PBEsol run on CoPt3 in Pm-3m, No. 221, under +1.2% shear between [110] and [001] finished: near-Fermi-level density of states (DOS, window half-width ≈ 0.2 eV) = 1.368 states/eV per atom, mean carrier speed at the Fermi energy = 3.229 10⁵ m/s, degree of spin polarisation around EF = -38.93 %, largest atomic spin magnetic moment = 1.943 μ_B, E_strain = 0.851 meV/atom, τ = 1.614 GPa [lab value: unstrained CoPt3 (Pm-3m): ordered moment 1.64 μB (for Co, polarized neutron diffraction)]
WC run on TaIrCo4 in F-43m, No. 216 finished: near-Fermi-level density of states (DOS, window half-width ≈ 0.2 eV) = 1.636 states/eV per atom, degree of spin polarisation around EF = -59.97 %, largest atomic spin magnetic moment = 1.352 μ_B
PBEsol run on GaAlNP in P-4m2, No. 115 finished: near-Fermi-level density of states (DOS, window half-width ≈ 0.2 eV) = 0.094 states/eV per atom, arithmetic mean of the Voigt and Reuss shear moduli = 63.09 GPa, Hill-averaged Young's modulus = 161.5 GPa, elastic tensor component C11 = 212.2 GPa, elastic tensor component C12 = 62.72 GPa, elastic tensor component C13 = 95.45 GPa
HISS run on ScFe in Pm-3m, No. 221 finished: near-Fermi-level density of states (DOS, window half-width ≈ 0.2 eV) = 0.915 states/eV per atom, degree of spin polarisation around EF = -60.34 %, largest atomic spin magnetic moment = 3.082 μ_B
r2SCAN run on Lu4SnN2S in P-6m2, No. 187 finished: near-Fermi-level density of states (DOS, window half-width ≈ 0.2 eV) = 0.273 states/eV per atom
HISS run on TaPd2Pt in P4/mmm, No. 123 finished: near-Fermi-level density of states (DOS, window half-width ≈ 0.2 eV) = 0.906 states/eV per atom, mean carrier speed at the Fermi energy = 3.090 10⁵ m/s
rSCAN run on MoCu in Pmmn, No. 59 finished: near-Fermi-level density of states (DOS, window half-width ≈ 0.2 eV) = 0.584 states/eV per atom, mean carrier speed at the Fermi energy = 4.422 10⁵ m/s
optB88-vdW run on Hf2Ru3Ni in R-3m, No. 166 finished: near-Fermi-level density of states (DOS, window half-width ≈ 0.2 eV) = 1.138 states/eV per atom
HSE03 run on tetragonal Fe2B in I4/mcm finished: near-Fermi-level density of states (DOS, window half-width ≈ 0.2 eV) = 0.333 states/eV per atom, degree of spin polarisation around EF = -19.53 %, largest atomic spin magnetic moment = 2.928 μ_B [lab value: ordered moment 1.9 μB (tetragonal CuAl2-type, for Fe)]
HSE06 run on Y3HfZn4 in P4/mmm, No. 123 finished: near-Fermi-level density of states (DOS, window half-width ≈ 0.2 eV) = 0.610 states/eV per atom
PBEsol run on Mg2PtSi in P63/mmc, on the lattice of Mg2PtAl finished: near-Fermi-level density of states (DOS, window half-width ≈ 0.2 eV) = 0.256 states/eV per atom
HSE06 run on L21 NbCo2Al, biaxial ε∥ = -0.8%, (001) plane finished: near-Fermi-level density of states (DOS, window half-width ≈ 0.2 eV) = 0.225 states/eV per atom, degree of spin polarisation around EF = 18.21 %, largest atomic spin magnetic moment = 1.416 μ_B, E_strain = 1.509 meV/atom, average in-plane stress (tensile positive) = -2.408 GPa [lab value: unstrained NbCo2Al (Fm-3m): ordered moment 0.67 μB (for Co)]